Computed values

SevenNet-l3i5 (machine-learned potential) run on Al3As5In2 (100) in I-4m2, 4.1 Å film finished: E_surf = 0.48 J/m2
PBE run on Sc2Ni2SnTe in R3m finished: theoretical largest eigenvalue gap in the neighborhood of the Fermi level = 0.244 eV, theoretical electronic gap between occupied and empty levels = 0.244 eV
HSE06@PBE run on wurtzite InP finished: theoretical bandgap energy = 1.57 eV; vs experimental value: InP (P63mc): band gap = 1.42 eV (nanostructure, 300 K, photoluminescence)
LDA run on MnS2Zn, slab model of the (110) surface, about 7 Å thick ({100} on the underlying cubic axes), with Mg for the outermost Mn finished: electronic density of states near the Fermi level (within about 0.2 eV) = 0.167 states/eV per atom, largest single-site spin moment (m_max) = 3.856 Bohr magnetons
r2SCAN run on AsIn2Sb (11-20) in P3m1, 6.7 Å film finished: E_vac − E_VBM = 5.21 eV
r2SCAN+rVV10 run on BN in P-6m2 finished: unit cell dimension a = 2.502 Å, cell parameter along the c axis = 6.449 Å; vs experimental value: a = 2.504, c = 6.674 Å (α-BN, graphite type)
PW91 run on YNi2Si2 in I4/mmm, (100) surface, 4.0 Å film finished: theoretical bandgap energy = 0.00 eV
LDA run on krutaite (CuSe2), (001) face, 9.1 Å film (remark: doubtful: it includes the strain energy of another functional's geometry) finished: E_surf = 0.41 J/m2
PBEsol run on PdTe2, slab model of the (10-10) surface, about 10 Å thick, with S for the outermost Te finished: work function = 5.49 eV
PBE+D3(BJ) run on 3R-NbS2, nanosheet, 5 layers finished: energy of cleavage = 0.58 J/m2
LDA run on MoSSe in P3m1, neutral Se vacancy (site 2 of 4), 36-atom cell, from the pure elements (remark: doubtful: it includes the strain energy of another functional's geometry) finished: energy of formation = 2.90 eV
PBEsol run on O4SnV in Cmmm finished: unit cell dimension a = 6.496 Å, lattice parameter b = 6.529 Å, cell parameter along the c axis = 3.096 Å, crystal density = 5.910 g/cm3, nearest-neighbor distance averaged over all atoms = 1.941 Å, shortest interatomic distance = 1.891 Å
PBE+D3(BJ) run on Pt2STe in R3m, nanosheet, 2 layers finished: energy of cleavage = 0.95 J/m2
WC run on ferroelectric LiO3Ta in R3c (remark: doubtful: it includes the strain energy of another functional's geometry) finished: formation energy per atom = -2.87 eV per atom; vs experimental value: formation enthalpy = -1416 kJ/mol, or -2.935 eV/atom (rhombohedral, powder, 298 K, oxide melt solution calorimetry with thermochemical cycle)
MACE-MPA-0 (machine-learned potential) run on Ca2OSe in P4/mmm finished: volume per atom = 20.9 Å^3/atom
HSE06 run on Al5AsP4 in Cm finished: theoretical largest eigenvalue gap in the neighborhood of the Fermi level = 2.141 eV, theoretical electronic gap between occupied and empty levels = 2.141 eV